| Crystal | Symmetry | System | Functional | Remark | Result | expt. |
|---|---|---|---|---|---|---|
| TiN2O6 | P-31c | - | r²SCAN+U+rVV10 | - | ρ 2.84 g cm⁻³; formation energy with respect to competing phases 298 meV per atom | - |
| Mn9C2N4 | P42/mnm | - | r²SCAN+rVV10 | - | highest magnetic moment on any atom 3.15 Bohr magnetons; magnetization 0.00 T; absolute spin polarisation at the Fermi level 0.00 %; E(lowest non-FM order) − E(FM) -138 meV per magnetic atom | - |
| BaCrS2 | P4/nmm | (001) surface | r2SCAN | - | specific surface energy 0.39 J/m^2 | - |
| CaAs2 | P21/m | - | r2SCAN | - | magnetic moment per atom 0.00 μ_B/atom | - |
| Cu12Fe17RuO40 | C2/m, #12 | - | r2SCAN | the magnetic order is undecided | highest magnetic moment on any atom 3.84 Bohr magnetons; magnetization 0.32 T; absolute spin polarisation at the Fermi level 99 %; E(lowest non-FM order) − E(FM) -212 meV per magnetic atom | - |
| Fe3Rh5Si2 | P4/mbm, #127 | - | r2SCAN | - | highest magnetic moment on any atom 3.40 Bohr magnetons; magnetization 1.01 T; absolute spin polarisation at the Fermi level 32 %; E(lowest non-FM order) − E(FM) 99 meV per magnetic atom | - |
| Li5Cd4Al2VS12 | P2 | - | HSE06 | - | calculated minimum direct band gap 1.91 eV | - |
| Ti2MoN4 | Amm2, #38 | - | r2SCAN | - | average volume per atom 10.1 Å³/atom | - |
| Cr4AlB4 | Immm, #71 | - | r2SCAN | - | compression modulus 243 GPa | - |
| SrPb2 | P-3m1, #164 | start: HSE06 | G0W0 from HSE06 with spin-orbit coupling | - | G0W0 class margin 0.14 eV; E_inv (G0W0, negative for inverted bands) -2.85 eV; persistent inversion energy in the single-shot GW approximation -0.14 eV | - |
| RuWO4 | P-42_1m, #113 | - | r2SCAN | - | ρ 8.92 g cm⁻³; formation energy with respect to competing phases 71 meV per atom; cohesive energy Ec 6.04 eV per atom | - |
| BaB3C2N | Amm2, #38 | - | r2SCAN | - | formation energy per atom -0.65 eV per atom | - |
| ScNbFe2SiP | P4/nmm, #129 | - | r2SCAN | - | highest magnetic moment on any atom 2.54 Bohr magnetons; magnetization 0.00 T; absolute spin polarisation at the Fermi level 0.00 %; E(lowest non-FM order) − E(FM) -5 meV per magnetic atom | - |
| LaCu3O6 | C2/m | - | r2SCAN | - | magnetic moment per atom 0.00 μ_B/atom | - |
| Yb2Si | Fm-3m | U: 9, valence: 2 | r²SCAN+U, with Yb²⁺ and U = 9 eV | - | electronic band gap from Hubbard-corrected r2SCAN with 4f states included 0.32 eV | - |
| RbBe(BF4)F2 | Pm, #6 | - | r2SCAN | - | formation energy per atom -3.23 eV per atom | - |
| BF3 | P2_12_12_1, #19 | - | r²SCAN+rVV10 | - | average volume per atom 12.0 Å³/atom | BF3 (P-1): volume = 14.54 Å³/atom (diffraction) |
| ThZr2Fe9 | R-3m, #166 | - | r2SCAN | - | ρ 8.46 g cm⁻³; formation energy with respect to competing phases 4 meV per atom; cohesive energy Ec 5.05 eV per atom; Fermi-level density of states 0.54 per eV per atom | - |
| B2 HfOs | - | - | derived from r²SCAN and from the RPA on formation and cohesion (on r²SCAN's orbitals) | - | ΔEf(RPA) − ΔEf(DFT) 0.05 eV per atom | - |
| Mn2Si | P4/nmm, #129 | - | r2SCAN | - | average volume per atom 13.7 Å³/atom | - |
| Li2CuO2 | C2/m, #12 | double counting: following, bands: pbesol, kelvin: 600 | PBEsol+DMFT at 600 K, paramagnetic | - | maximum persistent local magnetic moment along one axis in the paramagnetic state (DMFT) 0.86 Bohr magnetons; maximum instantaneous local moment along a single axis (DMFT) 0.94 Bohr magnetons | - |
| ScAlO3 perovskite | Pnma, #62 | - | r2SCAN | - | shear modulus μ 64 GPa; Young's modulus (Y) 165 GPa | shear modulus = 140 GPa (perovskite, isotropic aggregate value) |
| Cr2MnC | Pnma | - | r2SCAN | - | ρ 7.19 g cm⁻³; formation energy with respect to competing phases 106 meV per atom; cohesive energy Ec 4.38 eV per atom; Fermi-level density of states 0.52 per eV per atom | - |
| FeScAlVN4 | R3m | - | r2SCAN | - | average volume per atom 10.3 Å³/atom | - |